DFT results

CoNi4Ru2Ge4 (P3m1) | PET-OMat-S (machine-learned potential) (remark: without LO-TO splitting) | highest zone-center phonon: 281 cm⁻¹
trigonal PtSn4S8Se2 (P3m1, trigonal) | hybrid DFT (HSE06) | calculated smallest direct gap: 1.951 eV
tetragonal magnesium lead mercury telluride MgPbHg2Te4 (I-42m, tetragonal), fixed MgCdHg2Te4 cell | optB88-vdW | calculated smallest direct gap: 1.257 eV
monoclinic zirconium iron silicide Zr2FeSi2 (C2/m, monoclinic) | hybrid DFT (HSE06) | volume: 15.8 Å³ per atom
tetragonal calcium lanthanum selenide CaLaSe2 (P4/mmm, tetragonal), +1.5% (001) biaxial strain | PBEsol+SOC | volume: 27.1 Å³ per atom
triclinic C12H14N4O6Zn (P-1, triclinic) | HSE06+D3(BJ) | volume: 9.7 Å³ per atom; vs measured: volume = 10.34 Å³/atom (273 K, diffraction)
CrSi (P213), -1.5% uniaxial strain along [110] | DFT (PBEsol) | density of states within about 0.2 eV of the Fermi level: 1.042 states/eV per atom | energy relative to the unstrained cell: 2.954 meV/atom | uniaxial stress, positive in tension: -5.270 GPa
monoclinic C2H4N4 (Cc, monoclinic) | HSE06+D3(BJ) (remark: doubtful: it includes the strain energy of another functional's geometry) | formation energy: 0.03 eV per atom
cubic barium scandium bismuth oxide Ba2ScBiO6 (Fm-3m, cubic) | hybrid DFT (HSE06) | calculated smallest direct gap: 3.655 eV
cubic Ga4Sb3N (Pm-3m, cubic) | DFT (PBEsol) | formation energy: 0.48 eV per atom
orthorhombic ordered Hf0.5ZrTi0.5N (Amm2, orthorhombic) | mBEEF | reflectance at 589 nm: 47.57 % | refractive index at 589 nm: 3.181 | extinction coefficient at 589 nm: 2.605 | refractive index at 193 nm: 1.999 | extinction coefficient at 193 nm: 1.958
orthorhombic V2Pt3 intermetallic (Cmcm, orthorhombic) | DFT (r2SCAN) | bulk modulus: 255 GPa
BSb (P42/mnm) | PBEsol+D3(BJ) | volume: 18.4 Å³ per atom
tetragonal Y2Cu4Pb5 intermetallic (I4/mmm, tetragonal) | DFT (PBEsol) | lowest optical phonon at the zone centre (negative if imaginary): -37.99 cm⁻¹
monoclinic Sr2Pb2Mg2P2BiSb (Cm, monoclinic) | DFT (PBEsol) | density: 6.045 g/cm³ | mean distance to the nearest neighbour: 2.797 Å | lattice constant a: 16.25 Å | lattice constant b: 4.427 Å | lattice constant c: 7.875 Å | β of the conventional cell: 90.01 °
RuAl2 (Fm-3m) | SCAN | formation energy: -0.47 eV per atom
tetragonal CuZnHgBSe4 (I-4, tetragonal), uniaxial strain ∥ [100]: +1% | hybrid DFT (HSE06) | lattice constant c: 10.51 Å | density: 6.442 g/cm³ | mean distance to the nearest neighbour: 2.245 Å | shortest distance from Se to its first shell of neighbours: 2.074 Å | longest distance from Se to its first shell of neighbours: 2.074 Å
Pt3Al (Pm-3m), +0.8% biaxial strain in the (110) plane | PBEsol+SOC | density of states within about 0.2 eV of the Fermi level: 0.670 states/eV per atom | mean Fermi velocity: 3.496 10⁵ m/s
monoclinic magnesium cadmium zinc sulfide Mg2Cd3ZnS6 (P2/m, monoclinic) | SevenNet-0 (machine-learned potential) | shear modulus (Hill average): 22.95 GPa | Young's modulus (Hill average): 58.66 GPa | Poisson's ratio (Hill average): 0.278 | longitudinal speed of sound in a polycrystal: 4.079 km/s | transverse speed of sound in a polycrystal: 2.261 km/s | elastic Debye temperature: 277.0 K
rhombohedral Ti2Co3Cu intermetallic (R-3m, rhombohedral) | PET-OMat-S (machine-learned potential) (remark: without LO-TO splitting) | highest zone-center phonon: 394 cm⁻¹
tetragonal Ba2Ag2ZnO2Te2 (I4/mmm, tetragonal) | hybrid DFT (HSE06) | calculated band gap: 0.85 eV
orthorhombic iron cobalt copper boride Fe4CoCu3B4 (Amm2, orthorhombic) | DFT (PBEsol) | density of states within about 0.4 eV of the Fermi level: 0.573 states/eV per atom | spin polarisation near the Fermi level: -27.72 % | largest spin moment on one atom: 1.934 μB
BiAlO3 (R-3c) | MACE-MPA-0+D3(BJ) (machine-learned potential) | volume: 10.9 Å³ per atom
trigonal NaPdAu3C6N6 (P312, trigonal) | vdW-DF3-opt2 (remark: doubtful: the average over energy may be far from the value at the Fermi level itself, and can even change the other way) | density of states within about 0.4 eV of the Fermi level: 0.330 states/eV per atom